| compound | space group | method | volume [A^3/atom] | experiment |
|---|---|---|---|---|
| ScGa2AlN4 | Pmm2, #25 | SevenNet-l3i5 (machine-learned potential) | 12.2 | - |
| Sr2AgMg | Amm2, #38 | BEEF-vdW | 36.4 | - |
| NbSi | Pnma | PET-OMAD-S (machine-learned potential) | 15.1 | - |
| NbCu3 | P4/mmm | r²SCAN | 13.1 | - |
| Mg2PbGePAs3 | P1, #1 | GGA-PBEsol | 26.0 | - |
| y-Y2Si2O7 | - | r2SCAN+D3(BJ)-ATM | 12.8 | volume = 12.79 Å³/atom (diffraction) |
| vacancy-ordered double perovskite Cs2ZrBr6 | - | r²SCAN | 36.9 | - |
| Cu2HgBr3I | P1, #1 | GGA-PBEsol | 28.2 | - |